Computed values

## Ag2CuSn intermetallic (Pmn2_1, no. 31)
PBEsol results
unit-cell parameter a: 4.622 angstrom
unit-cell parameter b: 4.988 angstrom
lattice parameter c: 5.823 angstrom
calculated density: 9.846 g/cm^3
average nearest-neighbor distance ⟨d_NN⟩: 2.809 angstrom
separation of the closest pair of atoms: 2.801 angstrom

## Zn2STe (R3m)
PBE results
unit-cell parameter a: 4.111 angstrom
lattice parameter c: 20.15 angstrom
calculated density: 4.905 g/cm^3
average nearest-neighbor distance ⟨d_NN⟩: 2.438 angstrom
separation of the closest pair of atoms: 2.346 angstrom

## NiSi (nickel silicide), film, in (001) orientation,, with a thickness of about 11 Å
PBEsol results
unit-cell parameter a: 3.353 angstrom
unit-cell parameter b: 5.117 angstrom
average nearest-neighbor distance ⟨d_NN⟩: 2.260 angstrom
thickness excluding van der Waals radii: 9.570 angstrom

## Mn2CoAl (F-43m)
r2SCAN results
unit-cell parameter a: 5.906 angstrom
lab value: a = 5.798 Å (polycrystal, powder X-ray diffraction)

## cubic perovskite KZnF3 (Pm-3m), Cu substituting for Zn, 1 in 8
PBE results
unit-cell parameter a: 4.124 angstrom
average distance from the dopant site to its 6 nearest neighbors: 2.065 angstrom
relative change in volume per atom: -0.265 %

## Tl3NbSe4 (I-43m), Ti substituting for Nb, 1 in 4
PBE results
unit-cell parameter a: 7.988 angstrom
average distance from the dopant site to its 4 nearest neighbors: 2.413 angstrom
relative change in volume per atom: -1.973 %

## LiTi2O4 (lithium titanium oxide) (Imm2, no. 44)
PBEsol results
unit-cell parameter a: 3.798 angstrom
unit-cell parameter b: 4.017 angstrom
lattice parameter c: 8.981 angstrom
calculated density: 4.039 g/cm^3
average nearest-neighbor distance ⟨d_NN⟩: 1.945 angstrom
separation of the closest pair of atoms: 1.936 angstrom

## CuCrSe2 (copper chromium selenide) (R3m, no. 160)
PBEsol results
unit-cell parameter a: 3.682 angstrom
lattice parameter c: 18.80 angstrom
calculated density: 6.173 g/cm^3
average nearest-neighbor distance ⟨d_NN⟩: 2.385 angstrom
separation of the closest pair of atoms: 2.309 angstrom
lab value: a = 3.676, c = 19.385 Å (powder X-ray diffraction)

## KBa2Nb3O9 (P-3m1)
PBEsol results
unit-cell parameter a: 5.724 angstrom
lattice parameter c: 7.016 angstrom

## SnGeSe4 (I-4), In substituting for Sn, under +1.5% of biaxial strain in the (001) plane, 1 in 5
PBE results
unit-cell parameter a: 6.284 angstrom
lattice parameter c: 9.820 angstrom
average distance from the dopant site to its 4 nearest neighbors: 2.633 angstrom
relative change in volume per atom: -0.269 %

## Mg7SiN6 (Ibam)
PBE results
unit-cell parameter a: 5.490 angstrom
unit-cell parameter b: 10.28 angstrom
lattice parameter c: 11.49 angstrom
calculated density: 2.891 g/cm^3
average nearest-neighbor distance ⟨d_NN⟩: 1.987 angstrom
mean Si–neighbor distance (4 nearest neighbors): 1.763 angstrom

## anatase-type SnO2 (I41/amd)
PBEsol results
unit-cell parameter a: 4.015 angstrom
lattice parameter c: 10.26 angstrom
calculated density: 6.051 g/cm^3
average nearest-neighbor distance ⟨d_NN⟩: 2.065 angstrom
mean Sn–neighbor distance (6 nearest neighbors): 2.071 angstrom
lab value: SnO2 (P42/mnm): density = 6.95 g/cm³ (298 K)